Computed values

formula; symmetry; case; method; remark; result; measured
Ti2InN; P63/mmc, no. 194; (10-10) surface plane, slab: large; RPBE; -; adsorption energy of CO calculated with the RPBE functional -1.14 eV; -
HgCd2Se2S; Cmc21; interstitial Ag; r2SCAN+rVV10; -; "ΔV on adding one Ag atom 17.7 Å3; net cell magnetic moment change ΔM for one added Ag atom 0.00 Bohr magnetons"; -
Mo4GaSi7; Pm; slab: large; DFT-r2SCAN; −1.09 eV on another face; r2SCAN-calculated adsorption energy E_ads for H2O -0.85 eV; -
Mo8GeSi15; P4mm, no. 99; -; DFT-r2SCAN; -; "shear modulus μ 193 GPa; elastic modulus 446 GPa"; -
CoGaSn; F-43m, no. 216; (110) surface plane, spin polarisation off; DFT-r2SCAN; -; workfunction 4.5 eV; -
Gd12Ga4O23; Pm, no. 6; -; DFT-HSE06; -; calculated E_gap 3.2 eV; -
CsGaTeS; C2/m, no. 12; -; DFT-HSE06; -; calculated E_gap 2.6 eV; -
Mo5Os4Ir15; C2/m, no. 12; (001) surface plane; RPBE; on (001), nearest to Ir and Os; "activation barrier Ea for dissociating gaseous N2 on the surface, calculated with the RPBE functional 2.16 eV; RPBE activation energy for N2* dissociation 2.53 eV; DFT-RPBE transition state energy for dissociative chemisorption of N2 2.16 eV"; -
Zn30GeTe24S5; C2; -; HSEsol; -; ΔHf -0.6 eV per atom; -
ThPa3C4; P4/mmm, no. 123; -; r2SCAN+rVV10; -; "theoretical density 11.89 g/cm3; cohesion energy 7.73 eV per atom; DOS(EF) 0.887 per eV per atom"; -
TeO3; P21/m; -; DFT-HSE06; -; "calculated Eg^dir 2.89 eV; calculated electronic band gap Eg with SOC included 2.87 eV"; TeO3 (R-3c): band gap 3.1 eV (reanalysis of a published diffuse reflectance spectrum)
SiB3O6; Pa-3; -; DFT-r2SCAN; with most of the surface rearranged; "dominant facet family's share of the equilibrium crystal shape (ECS) area 99 %; Wulff shape flatness 1; elongation of the equilibrium crystal shape 1; Wulff crystal sphericity 0.95"; -
YPt4Cu6Au2; Immm; -; DFT-r2SCAN; -; volume per atom 15 A^3/atom; -
Cr5S8; C2/m, no. 12; -; DFT-r2SCAN; -; "theoretical density 3.35 g/cm3; energy relative to competing phases 43 meV per atom; cohesion energy 4.12 eV per atom; DOS(EF) 0.26 per eV per atom"; -
Ru3Ir2ZnSi4; R-3m, no. 166; -; DFT-r2SCAN; -; "theoretical density 11.33 g/cm3; energy relative to competing phases 49 meV per atom; cohesion energy 5.88 eV per atom; DOS(EF) 0.13 per eV per atom"; -
La4Ni3O8; I4/mmm, no. 139; -; r2SCAN+U; -; K0 142 GPa; bulk modulus 134 GPa (synchrotron powder XRD in a diamond anvil cell)
Zn4PS2Br; I-42m, no. 121; -; DFT-r2SCAN; -; ΔHf -0.8 eV per atom; -
Cu3Be4Al5O16; P-1, no. 2; -; r2SCAN+U; -; volume per atom 8 A^3/atom; -
Li2CoN; P21/c, no. 14; -; DFT-r2SCAN; -; ΔHf -0.4 eV per atom; -
Mg4Te3Se; P-4m2, no. 115; -; r2SCAN+rVV10; -; K0 41 GPa; -
BaSi6ON8; Imm2; interstitial Ar; r2SCAN, against HSE06's band edges; -; acceptor ionization energy 4.88 eV; -
BeAl2SiO6; P21/c, no. 14; -; r2SCAN+rVV10; -; "theoretical density 3.66 g/cm3; energy relative to competing phases 41 meV per atom; cohesion energy 6.51 eV per atom"; -
YCu3S3; R-3, no. 148; -; DFT-r2SCAN; -; ΔHf -1.0 eV per atom; -
RbBaSbO4; P212121; -; DFT-r2SCAN; -; "shear modulus μ 24 GPa; elastic modulus 62 GPa"; -
Cd2(OH)2ClF; Pmc21; -; r2SCAN+rVV10; -; "theoretical density 4.71 g/cm3; energy relative to competing phases 34 meV per atom; cohesion energy 3.40 eV per atom"; -
Ni8PdPt3Ir4O32; Pmm2, no. 25; (010) surface plane, slab: large; DFT-r2SCAN; -; "r2SCAN-calculated adsorption energy E_ads for OH 1.27 eV; r2SCAN-calculated adsorption energy E_ads for OOH 4.27 eV; r2SCAN adsorption energy difference (OH minus OOH) -3 eV"; -
Ga7SiCN7; R3m, no. 160; -; DFT-r2SCAN; -; volume per atom 11 A^3/atom; -
RbCuTe; P4/nmm, no. 129; -; r2SCAN+rVV10; -; ΔHf -0.6 eV per atom; -
Re2O7; P21/m, no. 11; -; DFT-r2SCAN; -; net magnetization 0.0 Bohr magnetons per atom; -
NaGe30MoTe32; R3m, no. 160; -; r2SCAN+rVV10; -; K0 37 GPa; -
W2Si; P4/nmm; (001) surface, slab: large; DFT-r2SCAN; -; "r2SCAN-calculated adsorption energy E_ads for H2O -0.31 eV; r2SCAN-calculated adsorption energy E_ads for NH3 -0.79 eV; r2SCAN adsorption energy difference (H2O minus NH3) 0.48 eV"; -
cubic NiO; -; -; DFT-r2SCAN; -; calculated E_gap 2.4 eV; band gap 3.7 eV (rock salt)